compound & symmetry & system & method & cell volume per atom [Å³/atom] & lab value \\
\hline
magnesium cadmium zinc oxide (MgCdZnO$_3$) & Cm & - & r²SCAN & 13.3 & - \\
rubidium beryllium iron fluoride (RbBe$_3$FeF$_9$) & P1 & - & PBE+U & 14.3 & - \\
rhombohedral BaTiO$_3$ & - & +4.5% (0001) biaxial strain & WC & 13.8 & unstrained BaTiO3 (R3m): volume = 12.85 Å³/atom (diffraction) \\
Mg$_3$PAs & Pmm2 & - & SevenNet-l3i5 (machine-learned potential) & 23.2 & - \\
barium magnesium iron hydride (BaMgFeH$_6$) & F$\bar{4}$3m & - & GGA-PBEsol & 10.5 & - \\
hafnium cobalt silicide (HfCoSi$_2$) & Pmmm & - & GGA-PBE & 14.1 & - \\
TiO$_2$-II & - & -2% [010] uniaxial strain & GGA-PBE & 10.4 & unstrained TiO2 (P42/mnm): volume = 10.41 Å³/atom (diffraction) \\
ZrTiBr$_3$Cl$_3$ & P31m & +0.5% (0001) biaxial strain & PBE+D3(BJ) & 27.6 & - \\